Computed values

## Rb2Cd2OSe2 [C2/m, #12], Sb replacing Se (Sb_Se), 1 in 8
PBEsol results
remark: doubtful
total spin moment per cell: 0.333 μB
maximum spin magnetic moment on a single atom: 0.093 μB

## InGaSSe [Pmn21], (100) surface, 5.8 Å film
LDA results
surface energy γ: 0.72 J/m²

## Hf2CoNi6 (001) [C2/m, #12], 11.9 Å film
r2SCAN results
magnetic moment per atom: 0.29 μB per atom

## Sc3CuAl2 (101) [P4/mmm, #123], 9.2 Å film
HISS results
computed bandgap energy: 0.00 eV

## Co2ZrSi2 [I4/mmm, #139]
PBEsol+DMFT results
largest paramagnetic-state d-shell local moment at long times: 0.121 μB
maximum instantaneous local moment of a d shell: 1.354 μB

## BiSb2Te3 [P-3m1], S substituting for Te (next to 3 Sb), 1 in 24
SevenNet-0 (machine-learned potential) results
remark: doubtful: it includes the strain energy of another functional's geometry
substitutional energy: 0.13 eV

## K2MnGeF6 (10-10) [R-3, #148], 3.5 Å film
r2SCAN results
surface energy γ: 0.18 J/m²

## cadmium telluride [Pbca, #61]
r2SCAN results
V/N: 37.0 Å3/atom
measured: CdTe (F-43m): volume 34.01 Å³/atom (diffraction)

## CrIrCo2 [Cmcm]
r2SCAN results
remark: doubtful
electronic density of states near the Fermi level (within about 0.2 eV): 0.623 states/eV per atom
near-E_F spin polarization: -54.53 %
maximum spin magnetic moment on a single atom: 2.425 μB

## Zn2GeSiN4 [Pm, #6], neutral antisite N on the Zn sublattice (N_Zn) (4-fold site), 32-atom cell
HSE06 results
computed largest energy gap near the Fermi level: 2.077 eV
computed energy separation between the highest filled and lowest empty states: 2.077 eV
total spin moment per cell: 1 μB
maximum spin magnetic moment on a single atom: 0.406 μB

## HfPtZn [P21/m, #11]
PBEsol results
V/N: 16.7 Å3/atom

## Ga5AlP3As3 [P3m1, #156], Zn replacing Ga (Zn_Ga) (site 1 of 5), 1 in 15
r2SCAN+rVV10+SOC results
substitutional energy: 0.78 eV